First-principles data

| crystal | symmetry | case | functional | remark | result | expt. |
|---|---|---|---|---|---|---|
| Ag3VTe4 | P-43m | - | r2SCAN+SOC | doubtful | effective mass of electrons 3.17 m_e | - |
| AsSb2SeY4 | P2/m | - | HSE06 hybrid DFT | - | calculated band-gap energy 0.0 eV | - |
| GaN2Sc | P3m1 | external pressure of 3 GPa | DFT (PBEsol) | - | hole effective mass (harmonic mean over directions) 2.275 m_e | - |
| IrOSr6 | P-31m | - | SevenNet-l3i5 (machine-learned potential) | - | second-order elastic constant C44 6.34 GPa; VRH Poisson's ratio 0.363; isotropic aggregate VP 3.117 km s⁻¹; vt (polycrystal) 1.446 km s⁻¹; Debye temperature from elastic constants 142.4 K | - |
| Cu2Rh5 | Immm | +1.2% uniaxial strain parallel to [001] | r2SCAN meta-GGA | - | mean atomic volume 13 A^3/atom | - |
| Cl6MgTi | R-3 | - | r2SCAN meta-GGA | - | formation energy from the elements -1.9 eV atom⁻¹ | - |
| MoRe2Te6 | P-6m2 | - | PET-OMat-S (machine-learned potential) | doubtful: it includes the strain energy of another functional's geometry | formation energy from the elements 0.0 eV atom⁻¹ | - |
| CuIrMo4TaW | Pmm2 | - | HISS | - | mean atomic volume 15 A^3/atom | - |
| CrHf2Ni | P4/mmm | cell parameters taken from Hf2CrPt | r2SCAN meta-GGA | - | bulk modulus 108 GPa | - |
| Pt2Si4Zr3 | C2/m | under biaxial strain of +1.5% in the (010) plane, other dimensions fixed | TASK | - | electronic density of states near the Fermi level (within about 0.2 eV) 0.258 states/eV per atom | - |
| cesium tetrabromomanganate | I4/mmm | cell parameters taken from Cs2MnCl4 | DFT-LDA | - | electronic density of states near the Fermi level (within about 0.2 eV) 0.084 states/eV per atom; spin polarization near EF -32.59 %; largest atomic spin magnetic moment 4.168 μ_B | - |
| PdSn4 | Ccce | +3% biaxial strain in the (001) plane | OFR2 | doubtful | electronic density of states near the Fermi level (within about 0.2 eV) 0.363 states/eV per atom | - |
| CoGa2Ni | P4mm | - | r2SCAN meta-GGA | - | D_calc 9.102 g cm⁻³; mean nearest-neighbour distance 2.476 Å; unit cell dimension a 2.794 Å; unit cell dimension c 18.02 Å | - |
| B6N3PSb2 | P3m1 | - | PET-OMat-S (machine-learned potential) | - | bulk modulus 126 GPa | - |
| lanthanum chromium oxide | R-3c | under biaxial strain of +3% in the (10-10) plane, other dimensions fixed | mBJ | - | hole effective mass (harmonic mean over directions) 5.162 m_e; largest atomic spin magnetic moment 2.661 μ_B | unstrained LaCrO3 (perovskite, Pnma): ordered moment 2.8 μB (for Cr) |
| Mn4GaAlN2 | P-6m2 | - | r2SCAN meta-GGA | - | magnetization M 1.5 Bohr magnetons per atom | - |
| GeMn3Te4 | I-42m | - | HSE06 hybrid DFT | not the ground state | formation energy from the elements -0.5 eV atom⁻¹ | - |
| RhAu4 | Immm | - | MS0 | doubtful: it includes the strain energy of another functional's geometry | formation energy from the elements 0.1 eV atom⁻¹ | - |
| Al5Sn3 | P4/mmm | - | r2SCAN meta-GGA | - | D_calc 4.997 g cm⁻³; mean nearest-neighbour distance 2.945 Å; unit cell dimension a 3.175 Å; unit cell dimension c 16.19 Å; ⟨dNN⟩ (Al site, 12-fold coordination) 3.045 Å | - |
| zinc metasilicate | Pnma | cell parameters taken from ZnGeO3 | DFT (PBEsol) | - | lowest photon energy hν with α ≥ 10 μm⁻¹ 4.334 eV; R at 589 nm 13.54 %; refractive index at a wavelength of 589 nm 2.165; extinction coefficient k at 589 nm 0.000; refractive index at a wavelength of 193 nm 2.553; extinction coefficient k at 193 nm 0.717 | unstrained ZnSiO3 (amorphous): refractive index 1.65 (at 589 nm) |
| HfN4Ti2Zr | R3m | external pressure of 9 GPa | MACE-MPA-0 (machine-learned potential) | - | mean atomic volume 10 A^3/atom | - |
| NbNi3 | R-3m | - | r2SCAN meta-GGA | - | electronic density of states near the Fermi level (within about 0.4 eV) 0.769 states/eV per atom; relative energy vs. the I4/mmm polymorph 37.16 meV per atom | - |
| kesterite Ag2S4SiZn | - | under biaxial strain of -4.5% in the (001) plane, other dimensions fixed | r2SCANh | - | calculated smallest valence-to-conduction band gap at the same k-point 3.231 eV | unstrained Ag2S4SiZn (Pc): optical gap 3.28 eV (at an unstated temperature, by diffuse reflectance spectroscopy) |
| CuGa2PS2 | I-4m2 | +1.5% uniaxial strain parallel to [001] | revTPSS | - | hole effective mass (harmonic mean over directions) 0.328 m_e | - |